First-principles data

We ran EAM (force field) on MgTaCo2 (Fm-3m) and found that its atomic volume is 15.2 A^3/atom. When Pb$_{6}$Sr$_{2}$RaAs$_{6}$ (P-31m) is calculated with DFT-PBEsol, the atomic volume is 30.7 A^3/atom. When Co2HfSi2 (I4/mmm) is calculated with DFT (r2SCAN), the atomic volume is 13.1 A^3/atom. When Co3Mo (P63/mmc) is measured, the volume is 11.69 Å³/atom (diffraction). We ran TPSS on D019 Co3Mo (P63/mmc) and found that its atomic volume is 11.3 A^3/atom. We ran DFT (r2SCAN) on CoLu (R-3m) and found that its atomic volume is 18.8 A^3/atom. We ran DFT (r2SCAN) on In$_{8}$Co (P-62m) and found that its atomic volume is 23.5 A^3/atom. When carbonyl sulfide (R3m) (at 8 gigapascals) is calculated with optPBE-vdW, the atomic volume is 14.9 A^3/atom. We ran DFT-PBEsol on Ga$_{2}$CuIr$_{2}$CrTi$_{2}$ (P-4m2) and found that its atomic volume is 13.6 A^3/atom. We ran hybrid DFT (HSE06) on Co$_{3}$Pt$_{2}$Mn (C2/m) (remark: doubtful: the cell isn't fully relaxed) and found that its atomic volume is 14.0 A^3/atom. We ran PET-OMAD-S (machine-learned potential) on Ga$_{3}$InBAs$_{5}$ (R3m) (at 2 gigapascals) and found that its atomic volume is 21.3 A^3/atom. When Bi$_{4}$Mg$_{4}$CaBa (Cmme) is calculated with DFT-PBEsol, the atomic volume is 30.2 A^3/atom. When Ni$_{5}$FeV$_{2}$ (Cmmm) is calculated with MACE-MPA-0 (machine-learned potential), the atomic volume is 11.3 A^3/atom. We ran DFT (r2SCAN) on Nb$_{4}$Ti (I4/m) (at 1.5 gigapascals) and found that its atomic volume is 17.6 A^3/atom. In experiments on unstrained Na2H11PO8 (Pmn21), the volume is 9.72 Å³/atom (diffraction). When Na$_{2}$H$_{11}$PO$_{8}$ (Pmn2$_{1}$) (uniaxial [100] strain of +3%) is calculated with PET-OMat-S+D3(BJ) (machine-learned potential), the atomic volume is 9.5 A^3/atom. When cyanogen (Pbca) ((001) in-plane biaxial strain of +2%) is calculated with PET-OMat-S+D3(BJ) (machine-learned potential), the atomic volume is 18.6 A^3/atom. When Mo4S2Se5Te (P3m1) is calculated with DFT (LDA), the atomic volume is 19.5 A^3/atom. We ran r²SCAN+D3(BJ) on GeSnS$_{2}$Se$_{2}$ (Cm) and found that its atomic volume is 23.0 A^3/atom. We ran DFT (r2SCAN) on Cs$_{2}$GeCl$_{5}$Br (I4mm) (uniaxial [001] strain of +3%) and found that its atomic volume is 31.8 A^3/atom. When FeZr$_{2}$Hf$_{4}$As$_{2}$ (Amm2) (uniaxial [010] strain of -1%) is calculated with MACE-MPA-0 (machine-learned potential), the atomic volume is 18.8 A^3/atom. We ran DFT-PBEsol on BiFeO$_{4}$ (I4$_{1}$/a) (at 3 gigapascals) and found that its atomic volume is 12.0 A^3/atom. We ran DFT (r2SCAN) on Al$_{8}$Au (I4/mmm) ((100) in-plane biaxial strain of +0.75%) and found that its atomic volume is 16.1 A^3/atom. When Ga$_{4}$RhLa$_{2}$Ge$_{2}$ (I4/mmm) is calculated with MACE-MPA-0 (machine-learned potential), the atomic volume is 21.8 A^3/atom. We ran DFT-PBEsol on BiNiPbF (P4/nmm) (uniaxial [001] strain of +0.75%) and found that its atomic volume is 20.0 A^3/atom. Measurements on LaGa2 (P6/mmm) find a volume of 23.71 Å³/atom (diffraction). When LaGa2 (P6/mmm) is calculated with HISS, the atomic volume is 23.8 A^3/atom.